Computed values

Calculations on tetragonal PbCrO₄ (space group I4₁/amd, tetragonal) with DFT (r2SCAN) yield a theoretical energy band gap of 2.08 eV. In experiments on PbCrO4 (monazite, monoclinic P21/n, P21/c), the band gap is 2.3 eV (optical absorption). With DFT (r2SCAN), we obtain for cubic ZrRe₂₄Ga₄ (space group I4̄3m, cubic) a theoretical energy band gap of 0.00 eV. With hybrid DFT (HSE06), we obtain for hexagonal ZnGaZrN₃ (space group P6₃mc, hexagonal) a volume per atom of 12.0 A^3/atom. With hybrid DFT (HSE06), we obtain for Bi3Al5O12 (space group Ia-3d) a theoretical energy band gap of 4.38 eV. Calculations on the (100) surface of monoclinic Gd₂TiO₅ (space group P2₁/c, monoclinic) with DFT (r2SCAN) (remark: about 0.8 eV more on a face of like energy) yield an electron affinity (semilocal DFT) of 2.01 eV and a depth of the valence band maximum below the vacuum level in semilocal DFT of 6.48 eV. Calculations on Cu2In3 (space group P-3m1) with DFT (r2SCAN) (remark: −0.38 eV on another face) yield a r²SCAN adsorption energy of NH₃ of -0.66 eV. With r²SCAN+rVV10, we obtain for the (111) surface of Ag3Sn2Si3P6 (space group I-43m) (remark: may be polar) a surface energy of 1.13 J/m^2. With hybrid DFT (HSE06), we obtain for KNbO3 (space group P4mm) a theoretical minimum direct band gap of 3.83 eV and a theoretical fundamental gap including spin–orbit effects of 2.90 eV. With DFT (r2SCAN), we obtain for the (101̄0) surface of hexagonal Mg₃BeGa₅ (space group P6̄2m, hexagonal) a surface energy of 0.83 J/m^2. Calculations on LuBi3O6 (space group Cm) (element: O, temperature: 1200, vacancies: 2) with PET-MAD, by classical dynamics yield a log₁₀ D*(O) (value or upper bound, 1200 K, 2% O vacancies, uMLIP MD) of -5.10 cm²/s, a log₁₀ of the MD-simulated 1200 K O ionic conductivity σ (O vacancy fraction 2%, universal MLIP, may be an upper limit) of 0.29 S/cm and an E_a for O diffusion (2% O-site vacancies, uMLIP-MD) of 0.40 eV. With hybrid DFT (HSE06), we obtain for LuIn3O6 (space group P-3) a theoretical minimum direct band gap of 2.88 eV and a theoretical fundamental gap including spin–orbit effects of 2.84 eV. Calculations on Li2BaMg2GeTe2 (space group R-3m) with r²SCAN+rVV10 yield a volumetric mass density of 4.05 g/cc, an energy relative to competing phases of 63 meV/atom and an atomisation energy per atom of 3.31 eV per atom. Calculations on tetragonal Pt₇Si₂Bi (space group I4/mmm, tetragonal) with DFT (r2SCAN) yield a formation energy per atom of -0.49 eV per atom. Calculations on cubic Nb₆PdZn (space group Pm3̄, cubic) with r²SCAN+rVV10 yield a volumetric mass density of 8.88 g/cc, an energy relative to competing phases of 57 meV/atom, an atomisation energy per atom of 5.95 eV per atom and a N(E_F) of 1.30 per eV per atom. With r²SCAN+rVV10, we obtain for the (0001) surface of rhombohedral Mo₃NH₃ (space group R3̄m, rhombohedral) a surface energy of 0.24 J/m^2. With vdW-DF-cx, we obtain for AcTe3 (space group Cmcm) a magnetic moment of 0.00 μB/atom. With DFT (r2SCAN), we obtain for orthorhombic Y₃GaC (space group Pnma, orthorhombic) a volume per atom of 22.7 A^3/atom. Calculations on trigonal CdI (space group P3̄m1, trigonal) (compare: mixture) with PBEsol against the same mixture relaxed again yield a PBEsol energy relative to the mixture of competing phases of 55 meV/atom. Calculations on rhombohedral Co₂Ni₅Ga₄Sb₄ (space group R3m, rhombohedral) with r²SCAN+rVV10 yield a volume per atom of 14.9 A^3/atom. With hybrid DFT (HSE06), we obtain for rhombohedral AlVO₃ (space group R3̄, rhombohedral) a theoretical minimum direct band gap of 3.20 eV and a volumetric mass density of 4.51 g/cc. With DFT (r2SCAN), we obtain for monoclinic Sr₂SnGeS₄ (space group Cm, monoclinic) a magnetic moment of 0.00 μB/atom. Calculations on rhombohedral CaMgSe₂ (space group R3̄m, rhombohedral) with DFT (r2SCAN) yield a shear modulus of 37 GPa and a tensile modulus of 92 GPa. With DFT (r2SCAN), we obtain for orthorhombic LiBa₂Sr₄CuZnSc₄O₁₀Te₄ (space group C222, orthorhombic) a magnetic moment of 0.00 μB/atom. Calculations on the (110) surface of cubic Ba₂As₇I (space group P2₁3, cubic) with DFT (r2SCAN) yield a surface energy of 0.25 J/m^2. With r²SCAN+rVV10, we obtain for WMoO6 (space group P21/m) a theoretical energy band gap of 1.81 eV. Calculations on hexagonal Ba₂CuRuO₆ (space group P6₃/mmc, hexagonal) with r²SCANh yield a theoretical minimum direct band gap of 1.05 eV and a volumetric mass density of 6.77 g/cc. Calculations on orthorhombic Al₅As₃S₃ (space group Pna2₁, orthorhombic) with r²SCAN+rVV10 yield a magnetic moment of 0.00 μB/atom. With DFT (r2SCAN), we obtain for the (211) surface of ZrGe (space group Pnma) a vacuum work function of 3.78 eV. Calculations on the (116) surface of Ti6Ru3ZnAl2 (space group I4/mmm) with DFT (r2SCAN) yield a surface energy of 1.79 J/m^2. With DFT (r2SCAN), we obtain for the (001) surface of monoclinic Tl₂Mg₁₂Cd₄InAlSe₁₈ (space group Pm, monoclinic) (remark: may be polar) a surface energy of 0.90 J/m^2. Calculations on tetragonal Tc₃Ge (space group P4₂/mnm, tetragonal) with DFT (PBEsol) yield a K_0 of 287 GPa. With r²SCAN+rVV10, we obtain for triclinic Nb₄KrF₂₂ (space group P1̄, triclinic) a theoretical energy band gap of 4.15 eV.